{"compound": "(11-20) Ni₃PdPt₂ surface", "space_group": "P3m1", "system": "thickness t = 4.0 Å", "method": "WC", "net magnetization [μ_B/atom]": 0.64}
{"compound": "A15 Nb3Pb", "space_group": "Pm-3n", "method": "r2SCAN", "V/N [Å^3/atom]": 19.2, "experiment": "volume 18.96 Å³/atom (diffraction)"}